Simulation summary

Measurements on bulk SiO2 (P42/mnm) find an optical gap of 8.75 eV (single crystal, 290 K, optical absorption threshold). A (010)-oriented surface of silica (Cc, no. 9) (film thickness 4.4 Å) was studied in HSE06@PBE, where its calculated minimum direct energy gap equals 7.249 eV.

A (001)-oriented surface of scheelite-type CaZnF<sub>4</sub> (film thickness 8.2 Å) was studied in LDA, where its surface energy equals 0.92 J m⁻².